compound, space group, system, theory, remark, result, experimental value
cadmium tin diphosphide chalcopyrite, -, -, r²SCAN, -, lattice constant a 5.937 Å; lattice constant c 11.58 Å, "a = 5.9, c = 11.513 Å (X-ray diffraction)"
Hf2CN, P4/mmm, "neutral N-on-C antisite, 32-atom cell", GGA-PBE, -, density of states within about 0.4 eV of the Fermi level 0.231 states/eV per atom, -
SnGe2SeTe2, P3m1, "(11-20) surface, 8.5 Å film", DFT-LDA, -, surface energy 0.41 J/m², -
(010)-oriented Sc2TiSiO7 surface, "Cm, monoclinic", film 4.3 angstroms in thickness, GGA-PBEsol, -, electron affinity 2.08 eV, -
(11-20)-oriented Zn2SSe surface, "P3m1, trigonal", film 7.7 angstroms in thickness, BLYP+D3, -, electron affinity 2.91 eV, -
(010)-oriented NbVO5 surface, "Cm, monoclinic", film 9.2 angstroms in thickness, r²SCAN, -, electron affinity 4.93 eV, -
LiMg2Ga, "Fm-3m, cubic", "neutral interstitial N, 32-atom host supercell, chemical potentials taken from the elemental phases", GGA-PBE, doubtful: it includes the strain energy of another functional's geometry, formation energy -0.33 eV, -
NbSn2S6, "P-3m1, trigonal", "P substitutional on S (site 3 of 3), 1 out of 24", PET-OMat-S (machine-learned potential), doubtful: it includes the strain energy of another functional's geometry, substitution energy 1.16 eV, -
anatase hafnium(IV) oxide, -, -, GGA-PBEsol, -, mean electronic relative permittivity 4.140; long-wavelength refractive index (mean over directions) 2.035; birefringence (extraordinary less ordinary index) -0.025, "HfO2 (phase not stated): electronic permittivity = 4 (from refractive index squared), refractive index = 1.95 (infrared)"
germanium(IV) selenide, -, "(110)-oriented film, roughly 7 Å in thickness, outermost Se sites occupied by O", GGA-PBEsol, -, work function 4.86 eV, -
SrPd2As2, I4/mmm, -, optB88-vdW, -, volume 20.8 Å³ per atom, -
Sb2SeSI2, "Pmc21, orthorhombic", -, DFT-LDA, doubtful: it includes the strain energy of another functional's geometry, formation energy -0.52 eV per atom, -
Ru2CoSn, "Fm-3m, cubic", -, GGA-PBE, -, volume 14.9 Å³ per atom, -
Pb3SnO4, "Pm, monoclinic", "two-dimensional crystal, 1L nanosheet", PBE0@PBE, doubtful, ionization potential 6.07 eV, -
silicon(IV) oxide, "P6222, hexagonal", -, GGA-PBEsol, -, theoretical band gap 5.48 eV, SiO2 (amorphous): band gap = 9.3 eV (photoconductivity)
Fe2Co3Al, "P4/mmm, tetragonal", -, EAM (force field), -, elastic constant C44 103.1 GPa, -
ε-indium(II) selenide, -, -, PBE+D3(BJ), -, theoretical widest gap near the Fermi level 0.277 eV; theoretical gap between filled and empty levels 0.277 eV, "band gap = 1.31 eV (4 K, near-band-edge photoluminescence peak)"
Pt3TeSe5, "P3m1, trigonal", "Ga substitutional on Pt (site 2 of 3), 1 out of 12", r²SCAN+D3(BJ), -, density of states within about 0.4 eV of the Fermi level 0.188 states/eV per atom, -
Al5As4Sb, R3m, "Si substituting for Al (site 1 of 5), 1 in 20", DFT-LDA, doubtful, net spin moment of the cell 0.491 μB; largest spin moment on one atom 0.132 μB, -
TiSn2S3Se3, "R3, rhombohedral", "two-dimensional crystal, 2 layers thick", HSE, -, theoretical band gap 0.72 eV, -
InLiO, "P4/mmm, tetragonal", "N substitutional on O, 1 out of 8", GGA-PBE, -, density of states within about 0.4 eV of the Fermi level 0.226 states/eV per atom, -
diamond-cubic germanium, "Fd-3m, cubic", "neutral vacancy, 32-atom host supercell, chemical potentials taken from the elemental phases", MACE-MPA-0 (machine-learned potential), -, formation energy 1.77 eV, "Ge (diamond cubic, Fd-3m): vacancy formation energy = 2 eV (approximate, charged vacancies, quenching)"
Ga2ScAl3B2N8, Cm, -, rev-vdW-DF2, doubtful: it includes the strain energy of another functional's geometry, energy of mixing from GaAl2BN4 and GaSc2BN4 in the Aem2 structure 44.12 meV/atom, -
WMoS4, "Cm, monoclinic", "two-dimensional crystal, 1L nanosheet", r²SCAN+D3(BJ), -, formation energy -0.94 eV per atom, -